Calculated properties

At the DFT-PBEsol level, monoclinic Mn₃Co₂ (space group C2/m) (remark: not the ground state; doubtful) shows a volumetric mass density of 9.198 g/cm³, an avg. NN distance rNN of 2.420 Å, a unit cell dimension a of 7.660 Å, a unit-cell parameter b of 3.450 Å, a c-axis length of 5.419 Å and a β (conventional cell) of 134.6 °. According to GW (G₀W₀@r2SCAN), monoclinic CCl₃F₃Ge (space group C2/m) ([100] axis strained uniaxially by +1%) has a theoretical Eg^dir of 8.767 eV. At the vdW-DF-cx level, orthorhombic Zn₂AuCdY₄ (space group Pmm2) ((100) in-plane biaxial strain of +2.25%) shows an electronic density of states near the Fermi level (within about 0.2 eV) of 0.906 states/eV per atom. At the DFT (r2SCAN) level, a 2D sheet of ordered W₀.₅Mo₀.₅S₁.₅Se₀.₅ (remark: doubtful) shows a hole effective mass mh* harmonically averaged over directions of 2.808 m_0. At the DFT (r2SCAN) level, rhombohedral AlNiSc₂O₆ (space group R3) (remark: doubtful) shows a theoretical band gap of 0.00 eV. According to HSEsol, triclinic C₁₈H₈B₂N₄O₄ (space group P1̄) has an electron effective mass of 2.40 m_0. At the PBEsol+DMFT level, hexagonal MoZrS₂Te₂ (space group P6̄m2) (at the lattice parameters of TiMoS₂Te₂) shows a largest persistent d-electron local moment in the paramagnet of 0.101 Bohr magnetons, an instantaneous d-shell moment (maximum over sites) of 1.753 Bohr magnetons and a quasi-particle mass in units of the bare band mass of 1.025. According to PET-OMat-S (machine-learned potential), tetragonal CrHfN (space group P4/nmm) has a bulk modulus of 231 GPa. At the rMS-RPBEl level, C17H10N5O8S4 (space group P-1) (remark: doubtful: it includes the strain energy of another functional's geometry) shows an enthalpy of formation of -0.04 eV atom⁻¹. According to DFT-PBEsol, PbSb2O6 (space group P-31m) (+0.75% uniaxial strain along [1-100]) has a mean atomic volume of 14.7 Å³/atom. In experiments on unstrained PbSb2O6 (P-31m), the volume is 14.54 Å³/atom (diffraction). At the mTASK level, 4H-SnS₂ (under uniaxial strain of +2% in the [112̄0] direction, other dimensions fixed) shows a strong-absorption edge at α = 10 × 10⁴ cm⁻¹ of 3.906 eV, a R at 589 nm of 17.84 %, a n(589 nm) of 2.463, a 589 nm extinction coefficient of 0.000, a n(193 nm) of 2.673 and a 193 nm extinction coefficient of 0.892. Measurements on unstrained SnS2 (P-3m1) find a refractive index of 2.85 (in the basal plane). At the MACE-MPA-0 (machine-learned potential) level, trigonal ordered Cs₁.₅Na₁.₅Sb (space group P3m1) shows a lowest ω_opt(Γ) (< 0 if imaginary) of 22.35 cm-1. At the DFT (r2SCAN) level, MgLu2B6 (space group P63/mmc) shows an enthalpy of formation of -0.55 eV atom⁻¹. At the hybrid DFT (HSE06) level, Gd3AlO (space group P-4m2) shows a theoretical band gap of 0.00 eV. At the Stillinger-Weber (force field) level, rhombohedral Zn₃Hg₄Te₇ (space group R3m) (R3m configuration, 43% heteroatomic pairs) shows a mean atomic volume of 31.3 Å³/atom. At the r2SCAN+SOC level, tetragonal Al₂WZr₂ (space group P4/mbm) shows a mean atomic volume of 18.5 Å³/atom. According to r2SCAN+rVV10, cubic Ru₇Rh (space group Fm3̄m) has an enthalpy of formation of 0.10 eV atom⁻¹. At the DFT (LDA) level, tetragonal AlAg₄Sc₅ (space group P4/mmm) shows a mean atomic volume of 18.6 Å³/atom. According to hybrid DFT (HSE06), V3N (space group P-6m2) has a theoretical band gap of 0.00 eV. In experiments on V3N (phase not stated), the band gap is 0 eV (metallic, no gap). According to PBEsol+D3(BJ), tetragonal PbCl₂F (space group I4/mmm) (remark: doubtful: it includes the strain energy of another functional's geometry) has an enthalpy of formation of -1.23 eV atom⁻¹. According to DFT-PBEsol, rhombohedral WLiNa₂O₃F₃ (space group R3) has an electron effective mass of 3.00 m_0. At the DFT (r2SCAN) level, monoclinic AgCNS (space group C2/c) shows a mean atomic volume of 17.8 Å³/atom. In experiments on it, the volume is 17.71 Å³/atom (diffraction). According to DFT (LDA), cubic IrRbCs₂O₆ (space group Fm3̄m) (remark: doubtful) has a hole effective mass mh* harmonically averaged over directions of 5.601 m_0. At the hybrid DFT (HSE06) level, tetragonal SnMgS₂ (space group P4/mmm) shows a theoretical band gap of 0.00 eV.